Calculated properties

PBEsol run on monoclinic SnZnCu2S2Se2 [C2, monoclinic] finished: formation energy = -0.4 eV per atom
HSE06 run on HgIn2Se2Te2 [C2] finished: lowest optical phonon at the zone centre (negative if imaginary) = 38.10 cm⁻¹
LDA run on PbFCl-type LaSeF [P4/nmm] finished: volume = 19 Å³ per atom
PBEsol run on orthorhombic In3P2As [Imm2, orthorhombic] finished: density = 5.076 g/cm³, mean distance to the nearest neighbour = 2.557 Å, lattice constant a = 4.205 Å, lattice constant b = 12.61 Å, lattice constant c = 5.939 Å, mean distance from the In site to its 4 nearest neighbours = 2.574 Å
ωB97X run on RbCa2Cl5 [Immm] finished: theoretical smallest direct gap = 11.12 eV
SOGGA run on trigonal Zn6AuCa2 [P-3m1, trigonal] (remark: doubtful) finished: density of states within about 0.2 eV of the Fermi level = 0.436 states/eV per atom
r²SCAN run on orthorhombic Ir3CoBa2As4 [C222, orthorhombic] finished: net magnetic moment = 0.1 μB per atom
HISS run on Ca4Pt [Pm-3m] (remark: without LO-TO splitting) finished: highest zone-center phonon frequency = 206 cm⁻¹
SevenNet-0 (machine-learned potential) run on cubic Mg2SiSe4 [Fd-3m, cubic] finished: longitudinal speed of sound in a polycrystal = 4.921 km/s, transverse speed of sound in a polycrystal = 2.419 km/s, elastic Debye temperature = 284.7 K
r2SCAN+D3(BJ) run on rhombohedral AlSe [R-3m, rhombohedral] (remark: without LO-TO splitting) finished: highest zone-center phonon frequency = 466 cm⁻¹
r²SCAN run on monoclinic CdMgSeS [Pc, monoclinic] finished: mean electron effective mass = 0.20 electron masses
r²SCAN run on orthorhombic Zn4SSe2Te [Pmm2, orthorhombic] finished: formation energy = -0.8 eV per atom
PET-MAD-S 1.6 (machine-learned potential) run on monoclinic In2Tl3Cl2Br3 [Cm, monoclinic] finished: formation energy = -1.0 eV per atom
r²SCAN run on orthorhombic CuTa2 [Fmmm, orthorhombic] finished: density = 14.77 g/cm³, mean distance to the nearest neighbour = 2.693 Å, lattice constant a = 3.596 Å, lattice constant b = 4.225 Å, lattice constant c = 12.60 Å, mean distance from the Cu site to its 12 nearest neighbours = 2.793 Å
r²SCAN run on tetragonal Sc2Rb2F4Br3Cl [I4mm, tetragonal] finished: mean electronic relative permittivity = 2.756, long-wavelength refractive index (mean over directions) = 1.660, birefringence (extraordinary less ordinary index) = 0.170
r²SCAN run on rhombohedral La4Ba3O9 [R32, rhombohedral] finished: theoretical smallest direct gap = 3.348 eV
HSE06 run on tetragonal InMoHf2 [P4/mmm, tetragonal], at p = 2 GPa finished: lowest optical phonon at the zone centre (negative if imaginary) = 88.69 cm⁻¹
MS-B86bl run on Fe3In [Pm-3m] finished: formation energy = 0.1 eV per atom
PBEsol run on tetragonal RuTa2 [P4/mmm, tetragonal] finished: resistivity from phonons at 300 K (in the basal plane) = 45.39 μΩ cm, resistivity from phonons at 300 K (along c) = 79.22 μΩ cm, electron-phonon coupling constant λ = 0.782, electrons' mean free path at 300 K = 3.084 nm
PBEsol run on MoS3 [Imma], +2% biaxial strain in the (001) plane, other dimensions held finished: lowest optical phonon at the zone centre (negative if imaginary) = -131.8 cm⁻¹
r²SCAN run on monoclinic Cd2Si2P3Bi [C2, monoclinic] finished: lowest optical phonon at the zone centre (negative if imaginary) = 49.02 cm⁻¹
optB88-vdW run on monoclinic ZnCa2N2 [C2/m, monoclinic] finished: volume = 16 Å³ per atom [observed: ZnCa2N2 (I4/mmm): volume = 16.26 Å³/atom (diffraction)]
HSE06 run on tetragonal GeTe2 [I4/mcm, tetragonal] finished: theoretical band gap = 0.0 eV [observed: GeTe2 (phase not stated): optical gap = 0.7 eV (film, crystallised by annealing at 200 C, 100 nm thick, Tauc plot)]
HSE06 run on rhombohedral Ge3Si11 [R3m, rhombohedral], uniaxial [1-100] strain of +2.4% finished: volume = 21 Å³ per atom
PBEsol run on K2NaRbAg2Bi2 [Pm] (remark: doubtful) finished: static dielectric constant = 16
PET-OMat-S (machine-learned potential) run on Nb5Ru [P4/mmm] finished: shear modulus (Hill average) = 43.78 GPa, Young's modulus (Hill average) = 122.0 GPa, elastic constant C11 = 278.6 GPa, elastic constant C12 = 160.8 GPa, elastic constant C13 = 140.6 GPa, elastic constant C33 = 286.8 GPa
PBEsol+SOC run on tetragonal Cu2RhMg [P4/mmm, tetragonal] finished: density of states within about 0.2 eV of the Fermi level = 0.545 states/eV per atom, mean Fermi velocity = 4.451 10⁵ m/s
HISS run on cubic Ru3V [Pm-3m, cubic] finished: volume = 13 Å³ per atom
HISS run on tetragonal Hf4AlN4 [I4/m, tetragonal], fixed ScHf4N4 cell finished: density of states within about 0.2 eV of the Fermi level = 0.226 states/eV per atom
r2SCAN+D3(BJ) run on rhombohedral MgCaSbCl [R-3m, rhombohedral] finished: formation energy = -1.6 eV per atom
MN15-L run on tetragonal NiLaO2 [P4/mmm, tetragonal], -2% biaxial strain parallel to (100) finished: density of states within about 0.2 eV of the Fermi level = 0.148 states/eV per atom, spin polarisation near the Fermi level = -30.54 %, largest spin moment on one atom = 1.083 μB
r²SCAN run on monoclinic CdRbClBr2 [P21/m, monoclinic] finished: lowest optical phonon at the zone centre (negative if imaginary) = 38.71 cm⁻¹, mean electronic relative permittivity = 3.037, long-wavelength refractive index (mean over directions) = 1.743